Simulation summary

| compound | symmetry | system | experiment | functional | remark | result |
|---|---|---|---|---|---|---|
| (1 1 0) BaTiS₄ surface | #15 | film 12.7 angstroms in thickness | - | GGA-PBEsol | - | γ_surf 0.27 J/m^2 |
| (0 0 1) scheelite-type ScVO₄ surface | #88 | film 10.6 angstroms in thickness | - | GGA-PBEsol | - | γ_surf 0.63 J/m^2 |
| A15 V₃Sn | - | - | volume 15.39 Å³/atom (diffraction) | SevenNet-l3i5 (machine-learned potential) | - | mean atomic volume 15.3 Å³ per atom |
| BaNiSe2O8 | R-3 | N substituting for O (3-fold site), 1 in 32 | - | DD-RSH-CAM | - | computed widest band gap in the vicinity of the Fermi level 5.196 eV; computed E_gap (HOMO-LUMO) 5.196 eV; net spin magnetization integrated over the cell 9 μB; largest local magnetic moment (spin contribution) 1.867 μB |
| Sc₄AsTe₃ | #139 | I-for-Te substitution (site 1 of 2), substituted fraction x = 1/12 | - | r²SCAN | - | DOS within ~0.4 eV of EF 0.632 states/eV per atom |
| MgSc₆SnN₈ | #111 | Bi-for-Sn substitution, substituted fraction x = 1/4 | - | r²SCAN | - | net spin magnetization integrated over the cell 1 μB; largest local magnetic moment (spin contribution) 0.170 μB |
| W2Pt4Ni3 | C2/m | - | - | GGA-PBEsol | - | DOS within ~0.2 eV of EF 0.465 states/eV per atom; Hill shear modulus 124.1 GPa; VRH Young's modulus 326.2 GPa; ν (Hill average) 0.315; speed of sound (longitudinal, polycrystalline) 5.041 km s⁻¹; shear sound speed (polycrystalline) 2.621 km s⁻¹ |
| AgAlSnSe₄ | #82 | Te-for-Se substitution, substituted fraction x = 1/20 | undoped AgAlSnSe4 (tetragonal): band gap 1.85 eV | HSE | - | computed widest band gap in the vicinity of the Fermi level 1.996 eV; computed E_gap (HOMO-LUMO) 1.996 eV |
| Ga2Al3As5 | Cm | neutral As vacancy (site 1 of 5), 30-atom cell | - | r²SCAN | - | average outward breathing displacement of the defect's nearest neighbours -0.226 Å; maximum host-atom displacement Δr_max 0.265 Å |
| BaSrTiSe₄ | #11 | Zr-for-Ti substitution, substituted fraction x = 1/4 | - | r²SCAN+D3(BJ) | - | energy of substitution -0.20 eV |
| Sc₂Ga₄AlInO₁₂ | #5 | - | - | vdW-DF3-opt2 | doubtful: it includes the strain energy of another functional's geometry | alloy formation enthalpy from the C2/c parent compounds ScGa₂AlO₆ and ScGa₂InO₆ 15.23 meV/atom |
| Hf2Zr2S5Te3 | Pm | sheet, 2 layers | - | SCAN+rVV10 | doubtful | vacuum work function 5.15 eV |
| ZrPd₅Ga | #123 | neutral Pd-on-Ga antisite defect, 28-site supercell | - | optPBE-vdW | - | DOS within ~0.4 eV of EF 0.466 states/eV per atom |
| (0 0 1) B19 WIr surface | - | film 9.6 angstroms in thickness | - | DFT-LDA | - | DOS within ~0.2 eV of EF 0.861 states/eV per atom |
| K2CdGeSe4 | I-42m | (100) surface, 4.0 Å film | - | HISS | - | computed energy gap 3.32 eV |
| (0 0 1) VOF surface | #92 | film 4.6 angstroms in thickness | - | r²SCAN+D3(BJ)-ATM | - | EA 3.54 eV |
| (1 0 0) Fe₂Pd₈Au surface | #12 | film 13.2 angstroms in thickness | - | HSE | - | vacuum work function 4.41 eV |
| Cr₂FeRhN | #123 | neutral Fe-site vacancy, 30-site supercell | - | GGA-PBEsol | doubtful | average outward breathing displacement of the defect's nearest neighbours -0.168 Å; maximum host-atom displacement Δr_max 0.168 Å |
| TiNbW₂Al₁₂ | #47 | neutral Ti-on-Al antisite defect (site 4 of 6), 32-site supercell | - | r²SCAN | - | average outward breathing displacement of the defect's nearest neighbours -0.005 Å; maximum host-atom displacement Δr_max 0.079 Å |
| (1 0 0) BeAg₂SnS₄ surface | #82 | film 5.6 angstroms in thickness | - | GGA-PBEsol | - | ionization potential (IP) 5.56 eV |
| Cd4Zn3S7 | Imm2 | As substituting for S (site 4 of 7), 1 in 14 | - | r²SCAN | - | energy of substitution 2.54 eV |
| Cu₄Co₂SiGeO₁₀ | #8 | - | - | MS-PBEl | doubtful: it includes the strain energy of another functional's geometry | alloy formation enthalpy from the C2/m parent compounds Cu₂CoSiO₅ and Cu₂CoGeO₅ -28.59 meV/atom |
| (112̄0) BaCu₂Se₂ surface | #164 | film 4.2 angstroms in thickness | - | HSE | - | ionization potential (IP) 3.92 eV |
| MgHg₄SeTe₄ | #44 | - | - | r²SCAN | - | a 4.586 Å; lattice parameter b 4.594 Å; c-axis length 31.98 Å |
| MgCu₂ | #194 | neutral Mg-site vacancy, 36-site supercell | - | HSEsol | - | DOS within ~0.4 eV of EF 0.300 states/eV per atom |
| KPO₂H₂ | #15 | - | - | LMBJ | - | computed widest band gap in the vicinity of the Fermi level 8.816 eV; computed E_gap (HOMO-LUMO) 8.816 eV |
| (1 0 0) La₂Mn₂O₃Se₂ surface | #139 | film 4.0 angstroms in thickness | - | HSE | not the ground state | ionization potential (IP) 4.83 eV |
| Nb₁₂MoAl₃ | #47 | Hg-for-Al substitution (site 1 of 2), substituted fraction x = 1/6 | - | GGA-PBEsol | - | DOS within ~0.4 eV of EF 0.969 states/eV per atom |
| InGaO₃ II | - | - | InGaO3 (β-Ga2O3 type, C2/m): band gap 3.3 eV (approximate) | HSE | - | computed widest band gap in the vicinity of the Fermi level 3.254 eV; computed E_gap (HOMO-LUMO) 3.254 eV |
| (1 0 0) Sr₃AsBi surface | #59 | film 4.8 angstroms in thickness | - | GGA-PBEsol | - | vacuum work function 2.75 eV |
| PdCuGaO₄ | #74 | neutral Cu-on-Pd antisite defect, 28-site supercell, all Δμ = 0 relative to the elemental phases | - | r²SCAN+D3(BJ)-ATM | doubtful: it includes the strain energy of another functional's geometry | formation enthalpy -0.34 eV |
| (0 1 0) Fe₁₁Si surface | #65 | film 5.9 angstroms in thickness | - | r²SCAN | - | vacuum work function 4.90 eV |